DFT results

At the PET-MAD-S 1.6 (machine-learned potential) level, Ga2Fr2As2O [C2/m] (remark: without LO-TO splitting) shows a maximum zone-center phonon frequency (no LO-TO splitting) of 635 cm^-1.

At the r²SCAN level, B19 IrMo (-1% uniaxial strain along [001]) (remark: without LO-TO splitting) shows a maximum zone-center phonon frequency (no LO-TO splitting) of 228 cm^-1.

At the r²SCAN level, Pb3SnSeTe3 [P4/mmm] (remark: without LO-TO splitting) shows a maximum zone-center phonon frequency (no LO-TO splitting) of 118 cm^-1.

According to optPBE-vdW, In2C3 [C2/m] (remark: without LO-TO splitting) has a maximum zone-center phonon frequency (no LO-TO splitting) of 1690 cm^-1.

According to GGA-PBEsol, NbSbS [Immm] (remark: without LO-TO splitting) has a maximum zone-center phonon frequency (no LO-TO splitting) of 308 cm^-1.

Experimentally, SiP (Cmc21) has a highest zone-centre phonon of 554 cm⁻¹ (polarised Raman). According to rVV10, SiP [P-3m1] (remark: without LO-TO splitting) has a maximum zone-center phonon frequency (no LO-TO splitting) of 534 cm^-1.

At the GGA-PBEsol level, HfTiGe [P4/nmm] (remark: without LO-TO splitting) shows a maximum zone-center phonon frequency (no LO-TO splitting) of 264 cm^-1.

At the PET-OMAD-S (machine-learned potential) level, IrCa2H5 [I4mm] (on the lattice of Sr2IrH5) (remark: without LO-TO splitting) shows a maximum zone-center phonon frequency (no LO-TO splitting) of 1935 cm^-1.